First-principles data

crystal & symmetry & system & functional & remark & result & measured \\
\hline
W₄S₇Te & #6 & Br_S (site 6 of 7), 1 in 28 & HSE06+D3(BJ) & doubtful: the k-mesh, or the interpolation on it, may be too coarse & calculated width of the largest electronic gap close to E_F 0.992 eV & - \\
AgCu₂PS₄ & #31 & Fe_P, 1 in 4 & PBEsol & doubtful & calculated width of the largest electronic gap close to E_F 0.329 eV & - \\
Sn₂GeSi₂ & #1 & - & DD-r2SCANH & - & calculated width of the largest electronic gap close to E_F 0.741 eV; calculated HOMO-LUMO energy gap ΔE_HL 0.741 eV & - \\
Al3AsSb2 & P63mc & neutral Al-on-As antisite, 48-atom cell & DD-RSH-CAM & - & calculated width of the largest electronic gap close to E_F 0.224 eV; maximum site-projected spin moment 0.355 Bohr magnetons & - \\
Mg₂Cd₂S₃Se & #160 & Hg_Cd (next to 1 S and 3 Se), 1 in 8 & DD-RSH-CAM & - & calculated width of the largest electronic gap close to E_F 2.701 eV; calculated HOMO-LUMO energy gap ΔE_HL 2.701 eV & - \\
YScAlInN₄ & #10 & Sc_Al⁰, 32-atom cell & HSE06 & - & calculated width of the largest electronic gap close to E_F 2.312 eV; calculated HOMO-LUMO energy gap ΔE_HL 2.312 eV & - \\
Al5As3Sb2 & Cm & Te substituting for As (site 1 of 2), 1 in 15 & LDA & - & calculated width of the largest electronic gap close to E_F 0.730 eV; calculated HOMO-LUMO energy gap ΔE_HL 0.000 eV & - \\
karrooite (magnesium dititanate) & #63 & Cu_Ti, 8.33% Cu & HSE06 & - & calculated width of the largest electronic gap close to E_F 2.151 eV; calculated HOMO-LUMO energy gap ΔE_HL 1.642 eV; total magnetic moment per cell 1 Bohr magnetons; maximum site-projected spin moment 0.680 Bohr magnetons & undoped MgTi2O5 (Cmcm): band gap 3.6 eV (298 K) \\
barium lanthanum ruthenium oxide (Ba₂LaRuO₆) & #148 & Coᵢ⁰, 30-atom cell & HSE12s & not the ground state & calculated width of the largest electronic gap close to E_F 1.476 eV; calculated HOMO-LUMO energy gap ΔE_HL 0.000 eV; total magnetic moment per cell 8 Bohr magnetons; maximum site-projected spin moment 1.677 Bohr magnetons & - \\
cubic cerium dioxide & - & Lu_Ce, 1 in 16 & MVS & - & calculated width of the largest electronic gap close to E_F 2.257 eV; calculated HOMO-LUMO energy gap ΔE_HL 0.000 eV & undoped CeO2 (fluorite, Fm-3m): band gap 3.2 eV (single crystal, UV-visible absorption) \\
Ba6Ni5O15 & R32 & - & PBEsol & doubtful & calculated width of the largest electronic gap close to E_F 0.339 eV & - \\
rock-salt barium monoxide & - & - & DD-r2SCANH & - & calculated width of the largest electronic gap close to E_F 4.091 eV; calculated HOMO-LUMO energy gap ΔE_HL 4.091 eV & band gap 3.8 eV (cubic, 300 K) \\